First-principles data

1. TiAgAl2 (I-4m2, no. 119): MACE-MPA-0 (machine-learned potential) E_f -0.20 eV per atom
2. ordered In0.5Ga0.5Te, Ni substitutional on In (NiIn) in a sheet, substituted fraction x = 1/9: vdW-DF-cx (remark: doubtful) work function φ 4.83 eV
3. CoPdSi4 (R-3m), neutral Si-on-Co antisite, 24-atom cell: rSCAN density of states N(E) averaged over approximately EF ± 0.4 eV 0.271 states/eV per atom
4. cadmium(II) oxide (Pmmn, no. 59), neutral Cd vacancy defect (VCd) (site 1 of 2), Cd-rich case, periodic cell with 24 atoms: DFT-PBEsol formation energy 5.05 eV
5. SrPtIn (P213, no. 198), (001) face, film 10.5 angstroms in thickness: DFT (LDA) density of states N(E) averaged over approximately EF ± 0.2 eV 0.484 states/eV per atom
6. NaAuSe2 (P21/c, no. 14): DFT-HSE06 volume 24.8 A^3/atom; vs experimental value: volume 23.74 Å³/atom (diffraction)
7. ZrPdAs (P31m, no. 157): r²SCAN+D3(BJ)-ATM density of states N(E) averaged over approximately EF ± 0.4 eV 0.573 states/eV per atom
8. ScZr2Zn5 (I4/mmm, no. 139): HISS density of states N(E) averaged over approximately EF ± 0.2 eV 0.368 states/eV per atom
9. LaCuO3 (P21/c, no. 14), neutral O vacancy defect (VO) (site 3 of 3), cell size N_atoms = 40: vdW-DF3-opt1 (remark: doubtful) calculated max. energy gap near EF 0.416 eV
10. manganese metal (Cmcm, no. 63), (010) face, film 13.7 angstroms in thickness: BEEF-vdW density of states N(E) averaged over approximately EF ± 0.2 eV 1.427 states/eV per atom
11. MgSnGe2O6 (R3), Bi substituting for Ge (site 2 of 2), 1 in 8: DFT-PBEsol substitutional energy 3.38 eV
12. gallium sesquisulfide (Cm, no. 8), Ge substitutional on Ga (GeGa) (site 4 of 4), substituted fraction x = 1/12: DFT-HSE06 calculated electronic gap between occupied and empty levels 0.736 eV, total spin magnetic moment of the cell 1 μ_B, largest local magnetic moment (spin contribution) 0.191 μ_B